DFT results

According to r2SCAN meta-GGA, ordered Ta0.4Nb0.6C in Immm, no. 71 has a volume of 11.2 Å³ per atom.

At the MACE-MPA-0+D3(BJ) (machine-learned potential) level, MoSeTe in P-6m2 shows a volume of 22.3 Å³ per atom.

According to r2SCAN meta-GGA, CdGePBi in R3m, no. 160 has a volume of 25.6 Å³ per atom.

At the EAM (force field) level, W2Al in P42/mnm, no. 136 (+1% (110) biaxial strain) shows a volume of 16.7 Å³ per atom.

At the DFT (PBE) level, MgPt in P213, no. 198 (-0.5% (001) biaxial strain) shows a volume of 16.4 Å³ per atom.

According to PET-OMat-S (machine-learned potential), NbC in P3m1, no. 156 has a volume of 14.4 Å³ per atom. In experiments on NbC (Fm-3m), the volume is 11.16 Å³/atom (diffraction).

At the PET-OMat-S (machine-learned potential) level, GdYPt2Pb2 in R3m, no. 160 shows a volume of 25.9 Å³ per atom.

At the PET-OMat-S+D3(BJ) (machine-learned potential) level, ordered In0.4Ga0.6Sb in I-4m2, no. 119 shows a volume of 31.2 Å³ per atom.

According to DFT (PBEsol), YCl3 in P63/m, no. 176 (pressurized to 1 GPa) has a volume of 22.4 Å³ per atom. In experiments on YCl3 (C2/m) at ambient pressure, the volume is 31.05 Å³/atom (diffraction).

According to MACE-MPA-0 (machine-learned potential), TiVC2 in P4/mmm has a volume of 9.5 Å³ per atom.

According to PET-OMat-S (machine-learned potential), rock salt BaTe in Fm-3m, no. 225 (uniaxial strain ∥ [111]: -3%) has a volume of 44.1 Å³ per atom. Experiment gives unstrained BaTe (Fm-3m) a volume of 42.62 Å³/atom (diffraction).

According to DFT (PBEsol), CdAs in Pbca, no. 61 (+0.8% (001) biaxial strain) has a volume of 23.6 Å³ per atom.

At the PET-MAD-S 1.6+D3(BJ) (machine-learned potential) level, TiWO5 in I4mm, no. 107 (pressurized to 3 GPa) shows a volume of 16.7 Å³ per atom.

At the revPBE level, Sr2CoMnO5 in P4/mmm, no. 123 (uniaxial strain ∥ [001]: +2.4%) shows a volume of 13.1 Å³ per atom.

According to vdW-DF-cx, ordered Mg0.2Zn0.8S0.6Se0.4 in R3m, no. 160 (-1.6% (0001) biaxial strain) has a volume of 21.6 Å³ per atom.

At the DFT (PBE) level, LuGa2AlSe6 in R3, no. 146 shows a volume of 23.5 Å³ per atom.